r²SCAN+SOC predicts that zinc-blende aluminium antimonide (+2% biaxial strain in the (111) plane) has a mean atomic volume of 30.4 Å3/atom. As measured, unstrained AlSb (F-43m) has a volume of 28.86 Å³/atom (diffraction).

RPBE gives Bi4MnZrCa2 (P-4m2) a mean atomic volume of 30.0 Å3/atom.

DFT-PBE gives HfIn2MgO6 (P-6m2) a mean atomic volume of 13.1 Å3/atom.

MACE-MPA-0 (machine-learned potential) gives ferroelectric LiNbO3 (R3c) a mean atomic volume of 11.2 Å3/atom. When it is measured, the volume is 10.61 Å³/atom (293 K, diffraction).

PET-MAD-S 1.6 (machine-learned potential) gives CdMgGeSiO6 (R3) (-1.5% biaxial strain in the (0001) plane) a mean atomic volume of 9.8 Å3/atom.

PET-OMat-S (machine-learned potential) gives rhombohedral germanium(II) selenide a mean atomic volume of 23.9 Å3/atom. Experimentally, GeSe (Pnma) has a volume of 22.57 Å³/atom (diffraction).

DFT-PBEsol predicts that PdCoFe (P3m1) (+1% uniaxial strain along [0001]) has a mean atomic volume of 12.4 Å3/atom.

DFT-PBEsol predicts that HfCrC2 (P4/mmm) (remark: not the ground state) has a mean atomic volume of 10.5 Å3/atom.

PBEsol+D3(BJ) gives ordered Ga0.5Al0.5As (P3m1) a mean atomic volume of 22.4 Å3/atom.

AM05 gives La2Be3P4 (P-6m2) a mean atomic volume of 21.7 Å3/atom.

r²SCAN+D3(BJ) predicts that 2H-PbI2 (P-3m1) has a mean atomic volume of 42.9 Å3/atom. Measurements on it find a volume of 41.79 Å³/atom (diffraction).

DFT-PBE predicts that Bi2Cu3 (P-3m1) has a mean atomic volume of 22.0 Å3/atom.

PET-OMAD-S (machine-learned potential) gives K2ClBr (C2/m) a mean atomic volume of 32.7 Å3/atom.

r²SCAN+rVV10 gives Sn2Ge2SeSTe2 (Pm) (+1.5% biaxial strain in the (001) plane) a mean atomic volume of 27.6 Å3/atom.

DFT-r2SCAN gives Sr2TaSnO6 (P4/mmm) (at 5 GPa) a mean atomic volume of 13.1 Å3/atom.

PET-OMat-S (machine-learned potential) predicts that ordered Mg0.25Cd0.75O (P3m1) has a mean atomic volume of 15.9 Å3/atom.